| formula | space group | case | measured | functional | remark | result |
|---|---|---|---|---|---|---|
| Cu₂Ga₂SSeTe₂ | C2, monoclinic | - | - | HSE06 | - | calculated direct band gap 1.315 eV |
| tetragonal BaO₂ | - | (110) biaxial strain, ε = -3% | - | GW (G0W0 from HSE06) | - | calculated direct band gap 4.336 eV |
| GaN₃Sc₂ | P2₁/m, monoclinic | same cell size and shape as Sc₂InN₃ | - | M06-2X | - | calculated direct band gap 4.738 eV |
| Ba2GeO4 | I4/mmm | on the lattice of Ba2SnO4 | - | HSE06 | - | calculated direct band gap 4.003 eV |
| NaLa2TaO6 | P21/c | - | - | HISS | - | calculated direct band gap 6.656 eV |
| O₆Sc₂SnZn | R3, rhombohedral | - | - | evGW0@r2SCAN | - | calculated direct band gap 5.396 eV |
| ZrHf2SSe5 | P3m1 | at 1.5 GPa | - | HSE06 | - | calculated direct band gap 1.668 eV |
| CsNaHgS2 | I-4m2 | - | - | HSE06 | - | calculated direct band gap 1.821 eV |
| Br₃CsPb | I4/mcm, tetragonal | - | - | HISS | - | calculated direct band gap 2.680 eV |
| BeS | P42/mnm | - | - | HSE06 | - | calculated direct band gap 4.958 eV |
| BeCu₂S₃SeSn | P1, triclinic | - | - | TASK | - | calculated direct band gap 1.195 eV |
| Hf2SnS3Se3 | P3m1 | - | - | HSE06+D3(BJ) | - | calculated direct band gap 1.953 eV |
| In₂SSe | Cm, monoclinic | - | - | rev-vdW-DF2 | - | calculated direct band gap 1.284 eV |
| BeS₃Zn₂ | Imm2, orthorhombic | - | - | PBEsol | - | calculated direct band gap 2.875 eV |
| In₆O₁₂Sr₄Te | I4̄3m, cubic | - | - | HSE06 | - | calculated direct band gap 2.142 eV |
| Se₂SnZn | R3m, rhombohedral | pressurized to 1 GPa | - | HSE06+D3(BJ) | - | calculated direct band gap 0.902 eV |
| Hf₂S₅SnTe | P1, triclinic | - | - | r2SCAN+D3(BJ) | - | calculated direct band gap 1.074 eV |
| LaSc5N6 | P-3m1 | - | - | HSE12s+SOC | - | calculated direct band gap 1.344 eV |
| InO₄V | Cmcm, orthorhombic | uniaxial strain ε = +1.6% along [100] | - | r2SCAN+SOC | - | calculated direct band gap 3.558 eV |
| MgS₃Sr₂ | P3̄m1, trigonal | - | - | AM05 | - | calculated direct band gap 2.997 eV |
| chalcopyrite Sb₂SnZn | - | (110) biaxial strain, ε = +1.5% | unstrained Sb2SnZn (chalcopyrite, I-42d): band gap 0.4 eV (298 K) | HISS | - | calculated direct band gap 0.646 eV; E_strain 4.753 meV per atom; direction-averaged in-plane stress σip (positive for tension) 1.616 GPa |
| C₈Si₇Sn | R3m, rhombohedral | - | - | r2SCAN | - | calculated direct band gap 2.655 eV |
| BiSb₃Se₆ | Pm, monoclinic | - | - | SCAN+rVV10 | - | calculated direct band gap 0.148 eV |
| SSeSi | Ima2, orthorhombic | - | - | rVV10 | doubtful: it relaxed to a cell whose proportions differ from the given one's by over 8% | calculated direct band gap 2.111 eV |
| CdGeO₄SnZn | Pm, monoclinic | sheared by +1.5% between the [010] and [001] axes | - | PBE0+SOC | - | calculated direct band gap 2.814 eV; E_strain 0.180 meV per atom; σ_shear 0.263 GPa |
| CsH₄In | F4̄3m, cubic | - | - | SCAN0 | - | calculated direct band gap 6.240 eV |
| wurtzite ZnO | P63mc | +6.75% shear strain between [0001] and [1-100] | unstrained ZnO (P63mc): band gap 3.37 eV (powder, 10 K, photoluminescence) | HSEsol | - | calculated direct band gap 2.311 eV |
| As₂Mg | I4₁22, tetragonal | pressurized to 1 GPa | - | AM05 | - | calculated direct band gap 0.980 eV |
| tetradymite-type Sb₂SeTe₂ | R3̄m, rhombohedral | sheared by +2.25% between the [11̄00] and [0001] axes | unstrained Sb2SeTe2 (R-3m): band gap 0.34 eV (296 K, optical transmission) | GW (G0W0 from HSE06) | - | calculated direct band gap 0.373 eV |
| Cd₂HgS₄Zn | R3m, rhombohedral | uniaxial strain ε = +2% along [11̄00] | - | DSH+SOC | - | calculated direct band gap 1.894 eV |
| AgAlSe₄Sn | I4̄, tetragonal | - | - | PBEsol+D3(BJ) | - | calculated direct band gap 0.961 eV |
| cubic CaSiO3 perovskite | Pm-3m | +1.5% biaxial strain in the (110) plane | - | B1WC | - | calculated direct band gap 6.394 eV; E_strain 6.689 meV per atom; direction-averaged in-plane stress σip (positive for tension) 8.108 GPa |